DFT results

Within r2SCAN, V5B2As (I4/mcm) is found to have a heat of formation of -0.8 eV/atom.
Within r2SCAN, FeNa$_{2}$Cl$_{4}$ (Pbam) is found to have an average volume per atom of 22 Å^3/atom.
Y2Co17 (R-3m) (transition: Curie) was studied in PBE force theorem, mean field, where its T$_{C}$ (MFA, magnetic force theorem) equals 1531 K.
C14 Mg$_{2}$Y (P6$_{3}$/mmc) was studied in PBE, where its bulk modulus B$_{0}$ equals 43 GPa.
Within r2SCAN, TiMg$_{3}$H$_{8}$ (Pm$\bar{3}$m) is found to have a maximum on-site magnetic moment of 0.86 μ_B, a μ_0M_s of 0.00 T and a FM stabilisation energy against the most favourable competing order of -243 meV per magnetic atom.
Within r²SCAN+rVV10, MgH$_{2}$F$_{10}$B$_{2}$ (P2$_{1}$/c) is found to have an average volume per atom of 10 Å^3/atom.
Within HSE06, thallium mononitrate (Pnma) is found to have a calculated E$_{g}$ of 4.7 eV.
Within r²SCAN+U, IrNi$_{3}$Li$_{2}$O$_{8}$ (C2/m) is found to have a maximum on-site magnetic moment of 1.40 μ_B, a μ_0M_s of 0.08 T, an abs((N_↑ − N_↓)/(N_↑ + N_↓)) at E$_{F}$ of 100 % and a FM stabilisation energy against the most favourable competing order of -44 meV per magnetic atom.
Within r2SCAN, Ga$_{3}$Er$_{5}$ (P6$_{3}$/mcm) is found to have an average volume per atom of 25 Å^3/atom. In experiments on it, the volume is 24.96 Å³/atom (diffraction).
Within r²SCAN+rVV10, Tl3B2Cl9 (P-1) is found to have an average volume per atom of 27 Å^3/atom.
Within r²SCAN+U, Ni2P2O7 (C2/m) is found to have a bulk modulus B$_{0}$ of 150 GPa.
Within r²SCAN+rVV10, TlPb2LuS4 (Cmmm) is found to have a bulk modulus B$_{0}$ of 59 GPa.
Zn$_{2}$NCl (Pna2$_{1}$) was studied in rev-vdW-DF2, where its calculated E$_{g}$ equals 2.2 eV. When it is measured, the band gap is 3.21 eV.
Au$_{3}$FeNa$_{4}$O$_{8}$ (C2/m) was studied in r²SCAN+U, where its average volume per atom equals 13 Å^3/atom.
Within G0W0 with the Bethe-Salpeter equation (from r²SCAN), dirubidium tungstate (C2/m) (remark: estimated for the indirect exciton, with the direct one at 5.74 eV) is found to have a calculated G0W0+BSE optical gap of 5.57 eV.
Within HSE06 with spin-orbit coupling, potassium hexabromostannate(IV) (P$\bar{3}$1m) is found to have a calculated E$_{g}$ of 2.8 eV.
Within r2SCAN, LaGdBe2O5 (P-1) is found to have a heat of formation of -3.3 eV/atom.
Within r2SCAN, Na$_{2}$K$_{6}$OSe (Fm$\bar{3}$m) is found to have an average volume per atom of 42 Å^3/atom.
W$_{2}$BiLiO$_{8}$ (I$\bar{4}$) was studied in HSE06, where its magnetic moment per atom equals 0.0 Bohr magnetons per atom.
Within r2SCAN, Ga$_{3}$Ni$_{4}$MnLi$_{2}$ (R$\bar{3}$m) is found to have a magnetic moment per atom of 0.5 Bohr magnetons per atom.
PtYAs (P6$_{3}$/mmc) was studied in PBE, where its D$_{calc}$ equals 9.72 g cm⁻³, its energy above the lowest-energy combination of other phases equals -35 meV per atom, its cohesive energy equals 5.46 eV/atom and its electronic density of states at the Fermi level N(E$_{F}$) equals 0.237 per eV per atom.
Within r2SCAN, Li2CrO4 (I-42d) is found to have an average volume per atom of 12 Å^3/atom. Experimentally, Li2CrO4 (R-3) has a volume of 12.68 Å³/atom (diffraction).
Within r²SCAN+rVV10, Fe$_{2}$O$_{4}$H (C2/m) is found to have a heat of formation of -1.4 eV/atom.
MnLi$_{2}$H$_{4}$ (Fd$\bar{3}$m) was studied in r2SCAN, where its heat of formation equals -0.3 eV/atom.
AlMn$_{2}$RbO$_{6}$ (Cmcm) was studied in r²SCAN+rVV10, where its G equals 41 GPa and its Young modulus equals 104 GPa.
AgFe2F3 (C2) was studied in r²SCAN+U, where its magnetic moment per atom equals 0.0 Bohr magnetons per atom.
Within PBE, B20 rhodium monogermanide is found to have a G of 49 GPa and a Young modulus of 126 GPa.
Within r2SCAN, PdAgF$_{3}$ (Imma) is found to have a D$_{calc}$ of 6.42 g cm⁻³, an energy above the lowest-energy combination of other phases of 4 meV per atom and a cohesive energy of 3.24 eV/atom.
Within HSE06+D3, palladous chloride (C2/m) is found to have a magnetic moment per atom of 0.0 Bohr magnetons per atom.
Within r²SCAN+rVV10, CsAgPdF4 (I-4m2) is found to have a heat of formation of -1.7 eV/atom.
Within r²SCAN+U, Fe$_{2}$MnGeO$_{6}$ (R3) is found to have a maximum on-site magnetic moment of 4.10 μ_B, a μ_0M_s of 0.57 T and a FM stabilisation energy against the most favourable competing order of -151 meV per magnetic atom.
Within r2SCAN, WKSbO$_{6}$ (C2) is found to have a D$_{calc}$ of 5.90 g cm⁻³ and a cohesive energy of 5.17 eV/atom. Experimentally, WKSbO6 (pyrochlore-related, Fd-3m) has a density of 5.4886 g/cm³ (powder, calculated from X-ray cell).